Calculated properties

- tetragonal NiV2Si2 (#127): PBEsol+SOC density of states within about 0.2 eV of the Fermi level 0.861 states/eV per atom
- trigonal Zn2Al3 (#164): PET-OMAD-S (machine-learned potential) lowest optical phonon at the zone centre (negative if imaginary) 70.52 cm⁻¹
- tetragonal SrMgPd2Hg (#119): DFT-HSE06 bulk modulus 62 GPa
- cubic Cs2PbF6 (#225), lattice fixed to that of Cs2SnF6: DFT-r2SCAN mean distance to the nearest neighbour 2.334 Å, mean distance from the Pb site to its 6 nearest neighbours 2.073 Å
- hexagonal Sc2S (#186): SevenNet-l3i5 (machine-learned potential) volume 20.9 Å³/atom
- hexagonal WSe2 (tungsten(IV) selenide) (#187), +3.6% shear deformation between [11-20] and [1-100]: rev-vdW-DF2 hole mass (harmonic mean over directions) 0.998 m_e, energy relative to the unstrained cell 6.409 meV/atom, shear stress 2.679 GPa; vs expt.: WSe2 (monolayer, P63/mmc): hole mass = 0.45 m_e (monolayer, temperature dependence of Shubnikov-de Haas oscillation amplitude)
- InAl5As4Sb2 (P3m1): PET-OMAD-S (machine-learned potential) (remark: without LO-TO splitting) top optical phonon 354 cm-1
- monoclinic Fe2CoPd8 (#12): SevenNet-l3i5 (machine-learned potential) volume 14.5 Å³/atom
- triclinic Ta3NbRu2 (#2): r2SCAN+SOC (remark: doubtful: it includes the strain energy of another functional's geometry) energy of formation -0.32 eV/atom
- rhombohedral K5H4Cl (#166): vdW-DF3-opt2 volume 23.8 Å³/atom
- trigonal IrCu3Al6 (#156): r2SCAN-L density of states within about 0.2 eV of the Fermi level 0.176 states/eV per atom
- tetragonal Ti4RuZn (#123): optPBE-vdW volume 15.9 Å³/atom